DFT results

Formula, Space group, Case, Functional, Remark, Cell volume per atom [Å³ per atom], expt.
tetragonal Rb2O, #141, -, SevenNet-l3i5 (machine-learned potential), -, 29.4, Rb2O (Fm-3m): volume = 25.52 Å³/atom (diffraction)
rhombohedral WSnS2Se2, #160, at 1.5 GPa, r2SCAN+D3(BJ), -, 20.8, -
trigonal Pb5CdSeTe5, #156, -1.6% biaxial strain in the (0001) plane, PBEsol, -, 31.0, -
monoclinic ordered Ge2.5Si1.5C3, #8, +2% biaxial strain in the (001) plane, r2SCAN, -, 13.2, -
MgZr4N5, Immm, +3% biaxial strain in the (001) plane, r2SCAN+SOC, -, 12.3, -
Zr3W3C5, Cm, +1% biaxial strain in the (001) plane, PBEsol, -, 12.4, -
orthorhombic SnGeCSi5, #16, -1.5% uniaxial strain along [001], r2SCAN, -, 18.9, -
In2Ga2Sb3As, R3m, -, vdW-DF-C09, -, 30.9, -
tetragonal RhFe, #141, -, optPBE-vdW, -, 13.2, RhFe (Pm-3m): volume = 13.41 Å³/atom (diffraction)
SnC2N2Se2, P-1, -, rev-vdW-DF2, -, 21.2, -
hexagonal TaNi7, #187, -, LDA, -, 10.8, -
hexagonal Sr2PtCu, #194, -, CHGNet 0.3.0 (machine-learned potential), -, 32.4, -
trigonal Sn3Pb3C4Ge2, #156, at 1 GPa, r2SCAN, -, 21.3, -
orthorhombic NaTaO3, #62, at 3 GPa, HSE06, -, 12.5, NaTaO3 (Pnma) at ambient pressure: volume = 12.54 Å³/atom (diffraction)
rhombohedral NbMoS4, #160, at 3 GPa, rev-vdW-DF2, -, 17.3, -
tetragonal NiPt5, #123, -, r2SCAN, doubtful, 14.6, -
tetragonal CuMn2InTe4, #121, -, HSE06, -, 31.5, -
K2LaYO4, P2/m, -, revTPSS, -, 17.5, -
orthorhombic Pd2Se3, #63, -, r2SCAN+rVV10, -, 22.8, -
UFe2Si2, I4/mmm, -, PBEsol, -, 13.9, -
rhombohedral ZnPtF6, #148, -, r2SCAN, -, 12.3, volume = 12.37 Å³/atom (diffraction)
trigonal ordered Ta0.5Nb0.5S2, #164, +2% biaxial strain in the (0001) plane, rVV10, -, 20.4, -
cubic Rb2AgLaCl6, #225, -, LDA, -, 30.0, -
Pd5Cu, Cmmm, -, PET-OMat-S (machine-learned potential), -, 14.8, -